First-principles data

According to PBE+D4+SOC, ordered HgS₀.₅Te₀.₅ [P4̄m2] (+0.5% uniaxial strain along [001]) has a strain energy per atom of 0.055 meV per atom and a tension-positive uniaxial stress of 0.102 GPa.
According to DFT-LDA, Sc3TlB [Pm-3m] (at 6 GPa) has a V/N of 18.0 Å³ per atom. Experimentally, Sc3TlB (Pm-3m) at ambient pressure has a volume of 18.47 Å³/atom (diffraction).
According to DFT (PBE), Mg₂ZnO₃ [Immm] (+3% biaxial strain in the (001) plane) (remark: doubtful) has a reciprocal of the direction-averaged inverse hole effective mass of 2.502 m₀.
According to MACE-MPA-0 (machine-learned potential), alpha-cristobalite germanium(IV) oxide (-0.8% biaxial strain in the (110) plane) has a V/N of 15.9 Å³ per atom. In the lab, unstrained GeO2 (P42/mnm) shows a volume of 9.26 Å³/atom (diffraction).
At the PET-OMat-S (machine-learned potential) level, RuCu₃ [Fm3̄m] shows an enthalpy of formation of 0.32 eV atom⁻¹.
At the RPBE level, ordered Sn₀.₁₂₅Si₀.₈₇₅ [Amm2] shows a V/N of 22.6 Å³ per atom.
At the WC level, Ag₂PdSn [Pm] (-1.5% biaxial strain in the (100) plane) shows a density of states within about 0.2 eV of the Fermi energy of 0.346 states/eV per atom.
According to DFT (PBEsol), Fe6PtNi [P4/mmm] (+1% biaxial strain in the (001) plane) has a density of states within about 0.2 eV of the Fermi energy of 0.993 states/eV per atom, a spin polarization ratio near the Fermi energy of -61.17 % and a largest local spin magnetic moment μ_spin of 2.691 Bohr magnetons.
According to DFT (PBE), rosiaite-type strontium metaantimonate (+3% biaxial strain in the (0001) plane) (remark: without LO-TO splitting) has a top zone-centre optical mode of 610 cm⁻¹.
According to DFT (PBEsol), tungsten monophosphide [P6̄m2] (+3% biaxial strain in the (0001) plane) has a V/N of 14.8 Å³ per atom. Experimentally, unstrained WP (Pnma) has a volume of 14.39 Å³/atom (diffraction).
At the r2SCAN meta-GGA level, ordered Si₀.₅Ge₀.₅ [Ama2] (-0.8% uniaxial strain along [100]) shows a theoretical Eg^dir of 0.607 eV.
According to DFT (PBEsol), LaIr₃GeSi [P6/mmm] (-4.5% biaxial strain in the (0001) plane, other dimensions held) (remark: doubtful) has a density of states within about 0.4 eV of the Fermi energy of 0.292 states/eV per atom.
According to HSE03, ordered W₀.₅Mo₀.₅O₃ [Amm2] has a theoretical Eg^dir of 1.724 eV.
According to DFT (PBE), CoAgAl6 [P-6m2] has a theoretical band-gap energy of 0.00 eV.
According to DFT-LDA, half-Heusler VFeSb has an enthalpy of formation of -0.22 eV atom⁻¹.
At the DFT (PBEsol) level, HfWO5 [Pmn21] (+1% biaxial strain in the (010) plane, other dimensions held) shows a strain energy per atom of 3.469 meV per atom and a mean biaxial stress (tension positive) of 4.229 GPa.